{"compound": "ZrSi2", "space_group": "Fm-3m, No. 225", "method": "r2SCAN", "density of states N(E) averaged over approximately EF ± 0.2 eV [states/eV per atom]": 0.874, "average Fermi velocity [10⁵ m/s]": 4.938, "relative total energy (Cmcm phase taken as zero) [meV/atom]": 908.4}
{"compound": "Ti2CN", "space_group": "R-3m, No. 166", "system": "in the Hf2CN lattice", "method": "PBEsol", "density of states N(E) averaged over approximately EF ± 0.2 eV [states/eV per atom]": 0.442, "average Fermi velocity [10⁵ m/s]": 4.712}
{"compound": "ordered TiGe0.5Si1.5", "space_group": "C2, No. 5", "system": "(001)-plane biaxial strain: -3%", "method": "vdW-DF-cx", "density of states N(E) averaged over approximately EF ± 0.2 eV [states/eV per atom]": 0.369}
{"compound": "Pb2NCl", "space_group": "R-3m", "system": "at 3 GPa", "method": "PBE", "density of states N(E) averaged over approximately EF ± 0.2 eV [states/eV per atom]": 0.122}
{"compound": "Nb2V2CN3", "space_group": "Imm2", "system": "-1.5% uniaxial strain along [001]", "method": "LDA+SOC", "density of states N(E) averaged over approximately EF ± 0.2 eV [states/eV per atom]": 0.500}
{"compound": "Si4GeC3", "space_group": "P-43m, No. 215", "system": "(001)-plane biaxial strain: -3%", "method": "vdW-DF-cx", "density of states N(E) averaged over approximately EF ± 0.2 eV [states/eV per atom]": 0.127}
{"compound": "Al3CuAg", "space_group": "Cm, No. 8", "system": "+2.4% axial strain in the [100] direction", "method": "SCAN", "density of states N(E) averaged over approximately EF ± 0.2 eV [states/eV per atom]": 0.317}
{"compound": "NiAs-type TiAs", "system": "under biaxial strain of +1.6% in the (0001) plane, other dimensions fixed", "method": "r2SCAN", "density of states N(E) averaged over approximately EF ± 0.2 eV [states/eV per atom]": 0.769, "average Fermi velocity [10⁵ m/s]": 3.048, "E(ε) − E(0) [meV/atom]": 6.968, "mean in-plane stress (negative in compression) [GPa]": 3.759}
{"compound": "rock-salt ZrC", "method": "TPSS", "density of states N(E) averaged over approximately EF ± 0.2 eV [states/eV per atom]": 0.151, "average Fermi velocity [10⁵ m/s]": 5.719}
{"compound": "AlAg5Sc2", "space_group": "R-3m, No. 166", "system": "-3% strain along the [11-20] axis, no transverse cell relaxation", "method": "RPBE", "density of states N(E) averaged over approximately EF ± 0.2 eV [states/eV per atom]": 0.593}
{"compound": "RuScP", "space_group": "P-62m, No. 189", "system": "under biaxial strain of +2% in the (0001) plane, other dimensions fixed", "method": "PBE", "density of states N(E) averaged over approximately EF ± 0.2 eV [states/eV per atom]": 0.347, "E(ε) − E(0) [meV/atom]": 14.34, "mean in-plane stress (negative in compression) [GPa]": 7.550}
{"compound": "MoSi2-type Hf2Cu", "space_group": "I4/mmm", "system": "-1.2% uniaxial strain along [001]", "method": "PBEsol", "density of states N(E) averaged over approximately EF ± 0.2 eV [states/eV per atom]": 0.505, "average Fermi velocity [10⁵ m/s]": 4.074, "E(ε) − E(0) [meV/atom]": 0.963, "uniaxial tensile stress (negative in compression) [GPa]": -1.230}
{"compound": "Sn4Cu3Pt", "space_group": "P2/m, No. 10", "method": "LDA", "density of states N(E) averaged over approximately EF ± 0.2 eV [states/eV per atom]": 0.322}
{"compound": "CoFe", "space_group": "Pm-3m, No. 221", "system": "in the TiCo lattice", "method": "PW91", "remark": "doubtful", "density of states N(E) averaged over approximately EF ± 0.2 eV [states/eV per atom]": 0.609, "average Fermi velocity [10⁵ m/s]": 4.322, "spin polarization P close to the Fermi level [%]": -45.10}
{"compound": "AlPdAg2", "space_group": "P3m1, No. 156", "system": "pressurized to 2.5 GPa", "method": "SCAN", "density of states N(E) averaged over approximately EF ± 0.2 eV [states/eV per atom]": 0.307}
{"compound": "CoSe", "space_group": "P6_3/mmc, No. 194", "system": "pressurized to 1.5 GPa", "method": "PBE", "density of states N(E) averaged over approximately EF ± 0.2 eV [states/eV per atom]": 0.990, "average Fermi velocity [10⁵ m/s]": 3.399}
{"compound": "SbNbTe4", "space_group": "P-6m2", "system": "+2.4% uniaxial strain along [1-100], other dimensions held", "method": "r2SCAN", "density of states N(E) averaged over approximately EF ± 0.2 eV [states/eV per atom]": 0.813}
{"compound": "Mn7Co", "space_group": "Im-3m", "method": "PBE", "remark": "doubtful", "density of states N(E) averaged over approximately EF ± 0.2 eV [states/eV per atom]": 1.507, "spin polarization P close to the Fermi level [%]": 83.51, "maximum site-projected spin moment [μ_B]": 2.508}
{"compound": "TaAl2", "space_group": "P6/mmm, No. 191", "method": "PBE", "density of states N(E) averaged over approximately EF ± 0.2 eV [states/eV per atom]": 0.649, "average Fermi velocity [10⁵ m/s]": 4.102}
{"compound": "Au4Li", "space_group": "R-3m", "system": "-1% biaxial strain in the (0001) plane", "method": "r2SCAN", "density of states N(E) averaged over approximately EF ± 0.2 eV [states/eV per atom]": 0.261}
{"compound": "TiSi", "space_group": "Cmmm, No. 65", "experiment": "TiSi (Pnma): Young's modulus 264 GPa (polycrystal, nanoindentation at 50 mN)", "method": "PBEsol", "density of states N(E) averaged over approximately EF ± 0.2 eV [states/eV per atom]": 0.540, "average Fermi velocity [10⁵ m/s]": 4.404, "Voigt–Reuss–Hill shear modulus [GPa]": 60.00, "modulus of elasticity (Hill average) [GPa]": 158.1, "Poisson's ratio (Voigt–Reuss–Hill average)": 0.317, "polycrystalline P-wave velocity [km s⁻¹]": 7.080}
{"compound": "ordered InTe0.5S0.5", "space_group": "R-3m, No. 166", "method": "LDA (VWN)", "density of states N(E) averaged over approximately EF ± 0.2 eV [states/eV per atom]": 0.499, "average Fermi velocity [10⁵ m/s]": 7.066}
{"compound": "WO2", "space_group": "P4_2/mnm, No. 136", "system": "in the GeO2 lattice", "method": "PBE", "density of states N(E) averaged over approximately EF ± 0.2 eV [states/eV per atom]": 0.515}
{"compound": "β-Hg", "method": "TPSS", "density of states N(E) averaged over approximately EF ± 0.2 eV [states/eV per atom]": 0.242, "average Fermi velocity [10⁵ m/s]": 11.71}
{"compound": "MnTlCs2Cl6", "space_group": "Fm-3m, No. 225", "method": "PBEsol", "density of states N(E) averaged over approximately EF ± 0.2 eV [states/eV per atom]": 0.220, "spin polarization P close to the Fermi level [%]": 100}
{"compound": "CoCuGe2", "space_group": "Pmn21", "system": "-0.5% biaxial strain in the (100) plane", "method": "r2SCAN", "density of states N(E) averaged over approximately EF ± 0.2 eV [states/eV per atom]": 0.363}
{"compound": "Ge2Si2C", "space_group": "R3m, No. 160", "system": "(0001)-plane biaxial strain: -3%", "method": "optB86b-vdW", "density of states N(E) averaged over approximately EF ± 0.2 eV [states/eV per atom]": 0.225}
{"compound": "ordered CdSe0.5Te0.5", "space_group": "P4/mmm, No. 123", "method": "PBEsol", "density of states N(E) averaged over approximately EF ± 0.2 eV [states/eV per atom]": 0.320, "average Fermi velocity [10⁵ m/s]": 4.891}
{"compound": "CoPdCuIn", "space_group": "F-43m", "method": "PBE", "density of states N(E) averaged over approximately EF ± 0.2 eV [states/eV per atom]": 1.179, "average Fermi velocity [10⁵ m/s]": 2.631, "spin polarization P close to the Fermi level [%]": -65.24, "maximum site-projected spin moment [μ_B]": 1.036}
{"compound": "PdSi", "space_group": "P2_13, No. 198", "method": "LDA", "density of states N(E) averaged over approximately EF ± 0.2 eV [states/eV per atom]": 0.313}
{"compound": "GaIn4N3As2", "space_group": "R3m, No. 160", "system": "pressurized to 20 GPa", "method": "r2SCAN+D4", "density of states N(E) averaged over approximately EF ± 0.2 eV [states/eV per atom]": 0.291}
{"compound": "rock-salt ZrN", "space_group": "Fm-3m", "system": "+2.4% biaxial strain in the (001) plane", "method": "WC", "density of states N(E) averaged over approximately EF ± 0.2 eV [states/eV per atom]": 0.349, "average Fermi velocity [10⁵ m/s]": 9.682}